## GaAlN$_2$ (#123), +1.5% uniaxial strain along [100]
PBEsol results
ε(0): 33.1

## TlZrS$_2$Cl (#11)
PBEsol results
remark: doubtful
ε(0): 26.7

## SrAl2O4 (P21/m)
r2SCAN results
ε(0): 9.7

## CdZn$_4$Se$_4$Te (#8), on the lattice of MgZn4Se4Te
r2SCAN results
ε(0): 9.8

## RbKAu$_2$SeS (#38)
r2SCAN results
ε(0): 8.6

## NaInGeO$_4$ (#82)
r2SCAN results
ε(0): 6.0

## CsTiO$_6$Br (#149)
r2SCAN+D3(BJ) results
ε(0): 10.7

## rock-salt BaPo
PBEsol results
remark: doubtful
ε(0): 14.1

## chalcopyrite ZnSiP$_2$, -3% uniaxial strain along [110]
PBEsol results
remark: doubtful
ε(0): 12.5
lab value: unstrained ZnSiP2 (I-42d): static permittivity 11.52 (average over crystal directions)

## LaNaOSe (#129), on the lattice of LaAgOSe
PBEsol results
ε(0): 14.6

## ferroelectric LiTaO3 (R3c), -0.8% biaxial strain in the (10-10) plane
r2SCAN results
ε(0): 37.1
lab value: unstrained LiTaO3 (trigonal, R3c): static permittivity 43 (single crystal)

## YWN$_3$ (#161), -2% uniaxial strain along [11-20]
PBEsol results
ε(0): 81.2

## HfGeSi$_2$O$_8$ (#71)
PBEsol results
ε(0): 25.1

## Sr$_2$Hf$_3$O$_8$ (#12)
PBEsol results
ε(0): 15.0

## AsBr3Sr3 (Pm-3m)
PBEsol results
ε(0): 10.7

## ZnO (F-43m)
r2SCAN results
remark: doubtful: two programs disagree under PBEsol
ε(0): 9.3
lab value: ZnO (P63mc): static permittivity 8.8 (longitudinal-mode transducer)

## CaCdAsH (#186)
PBEsol results
remark: doubtful
ε(0): 16.5

## K$_2$SnSe$_3$ (#2)
r2SCAN results
ε(0): 7.9

## SiPtO$_4$ (#109)
PBEsol results
remark: doubtful
ε(0): 13.8

## BrCl5Cs2Po (I4mm)
r2SCAN results
ε(0): 6.8

## Sn$_3$GeO$_8$ (#115)
r2SCAN results
ε(0): 15.1

## SrSeO$_4$ (#88), -1.5% biaxial strain in the (001) plane
PBEsol results
ε(0): 10.0

## K$_3$PS$_4$ (#217)
PBEsol results
ε(0): 8.8

## CsGaTe$_2$ (#2)
PBEsol results
ε(0): 9.2

## AlPS$_2$Se$_2$ (#5)
PBEsol results
ε(0): 8.9

## TaNb$_2$N$_5$ (#36)
PBEsol results
remark: doubtful
ε(0): 56.1

## AlGa2P2Sb (Cm), -2% biaxial strain in the (100) plane
r2SCAN results
remark: doubtful
ε(0): 11.9

## SrSnO$_3$ (#74), +4.5% shear strain between [001] and [100]
PBEsol results
ε(0): 18.5
lab value: unstrained SrSnO3 (perovskite, Pnma): static permittivity 18 (ceramic, 293 K, at 1 MHz)

## AlRhF$_6$ (#148), +3% uniaxial strain along [1-100], other dimensions held
PBEsol results
ε(0): 5.4

## CdZn3W4O16 (P2), on the lattice of MgZn3W4O16
r2SCAN results
ε(0): 16.0

## Zn$_4$As$_2$IBr (#82), -0.8% biaxial strain in the (100) plane
PBEsol results
remark: doubtful
ε(0): 14.0

## TlInCl$_3$ (#146), +1.5% biaxial strain in the (0001) plane, other dimensions held
PBEsol results
ε(0): 15.3